Simulation summary

formula  symmetry  case  theory  remark  result  observed
monoclinic Mo2Sn2N5F5  Pm  +1.5% shear deformation between [001] and [010]  RPBE  doubtful: the cells may differ in a second way, such as a distortion that only some of them made, so their differences needn't come from the stated change  calculated minimum direct band gap 0.930 eV  -
InGa2AlS6  Cm  -  MACE-MPA-0+D3(BJ) (machine-learned potential)  -  heat of formation -0.8 eV per atom  -
trigonal WVN2  P-3m1  -  PBEsol  -  volume per atom 9 Å³/atom  -
cubic CrMoTe6  Fm-3m  -  PBE  -  N(E) within ~0.2 eV of E_F 1.317 states/eV per atom; spin polarization near E_F 16.42 %; max. atomic spin moment m_s 2.642 μ_B  -
trigonal indium oxide  P-3m1  -  GW (G₀W₀@PBE)  -  calculated E_g 1.4 eV  In2O3 (cubic bixbyite, Ia-3): band gap 2.7 eV (single crystal, photoemission)
orthorhombic Ta2CSi  Pmmn  -  r2SCAN  -  volume per atom 14 Å³/atom  -
rhombohedral B2NAs  R3m  at the lattice parameters of B2NP  PBEsol  without LO-TO splitting  highest optical phonon frequency at Γ 1091 cm⁻¹  -
tetragonal lithium iron arsenate  I-4  -  PET-OMat-S (machine-learned potential)  -  incompressibility 52 GPa  -
siegenite (Ni2CoS4)  -  -  PBE  -  unit cell dimension a 9.397 Å; density ρ 4.877 g/cm^3; average distance from each atom to its closest neighbor 2.182 Å; smallest first-neighbour distance of cobalt 2.139 Å; distance from Co to its farthest first-shell neighbor 2.139 Å  a = 9.424 Å (X-ray and neutron powder diffraction)
trigonal Hf3S4Se2  P-3m1  (0001)-plane biaxial strain: +2%  LDA  -  E_strained − E_unstrained 6.855 meV/atom; average in-plane stress (tensile positive) 2.804 GPa  -
tetragonal barium aluminum tantalate  P4/mmm  -  PBE0  -  calculated minimum direct band gap 3.354 eV  -
SnPtS4  -  sheet, +2% biaxial strain in its plane  rSCAN  -  ionisation energy 6.6 eV  -
L12 AuCu3  Pm-3m  at 4 GPa  PBEsol  -  volume per atom 13 Å³/atom  AuCu3 (Pm-3m) at ambient pressure: volume 13.08 Å³/atom (diffraction)
tetragonal Yb2SO  P4/mmm  -  PBE  -  ⟨ε_∞⟩ 4.842; n_∞ (orientational average) 2.200; refractive index difference n_e − n_o -0.032  -
hexagonal SnCdCa  P-62m  -  LDA  -  heat of formation -0.6 eV per atom  -
trigonal Zn6SeS2Te3  P31m  (0001)-plane biaxial strain: -1.6%  HSE06@PBE  -  calculated E_g 1.2 eV  -
Zr2SnSe6  -  sheet  LDA  -  average distance from each atom to its closest neighbor 2.664 Å; thickness excluding van der Waals radii 3.160 Å; unit cell dimension a 6.466 Å; mean distance between the tin site and the 6 closest atoms 2.696 Å  -
Ba2ZrPbO6  P4/mmm  on the lattice of Ba2TiPbO6  HSE06  -  calculated minimum direct band gap 2.933 eV  -
tetragonal SnCdCu2O4  I4mm  at a pressure of 5 GPa  rev-vdW-DF2  -  N(E) within ~0.2 eV of E_F 0.392 states/eV per atom  -
orthorhombic BiGaPt2  Pmmn  (001)-plane biaxial strain: -3%  PBEsol  -  calculated E_g 0.0 eV  -
tetragonal PtW  P4/mmm  under uniaxial strain of -4.5% in the [110] direction, other dimensions fixed  PET-OMat-S (machine-learned potential)  -  E_strained − E_unstrained 40.56 meV/atom; uniaxial stress (tension positive) -19.50 GPa  -
monoclinic AgLiCSe3  Cc  at a pressure of 1.5 GPa  BLYP+D3  -  volume per atom 21 Å³/atom  -
monoclinic Ti3ZrO8  P2  uniaxial [001] strain of -1.6%  GFN1-xTB (tight binding)  -  directional harmonic mean hole mass ⟨1/m_h*⟩⁻¹ 1.316 m_e; E_strained − E_unstrained 1.500 meV/atom; uniaxial stress (tension positive) -3.139 GPa  -
orthorhombic SnHfO4  Cmmm  -  SevenNet-0 (machine-learned potential)  -  volume per atom 13 Å³/atom  -
lead iodide  -  two-dimensional crystal, +1% in-plane biaxial strain  PBE+D3(BJ)  without LO-TO splitting  highest optical phonon frequency at Γ 123 cm⁻¹  -
rhombohedral MgGaAlSe4  R3m  -  r2SCAN  -  volume per atom 24 Å³/atom  -
tungsten ditelluride  -  two-dimensional crystal  HSE06  -  CBM depth below vacuum 3.5 eV  -
TiTaRu2  P4/mmm  -1% biaxial strain in the (001) plane  PBE  -  calculated E_g 0.0 eV  -
monoclinic CoRu  Cm  -  PET-OMat-S (machine-learned potential)  -  polycrystalline shear modulus in the Voigt-Reuss-Hill approximation 134.6 GPa; aggregate Young's modulus Y (VRH) 327.7 GPa; polycrystalline Poisson's ratio ν (Hill average) 0.217; polycrystalline P-wave velocity 5.867 km/s; transverse wave speed c_T in a polycrystalline solid 3.525 km/s; elastic Debye temperature θ_D 503.3 K  -
orthorhombic PtCeSi2  Cmcm  (100)-plane biaxial strain: +1%  PBE  -  distance from Si to its farthest first-shell neighbor 2.458 Å; ε_⊥ (normal to the (100) plane) -0.901 %  -
orthorhombic TlAgTe  Pnma  -  LDA  -  calculated E_g 0.5 eV  -
wurtzite copper(I) chloride  P6_3mc  -  PBEsol  -  volume per atom 19 Å³/atom  volume 21.25 Å³/atom (diffraction)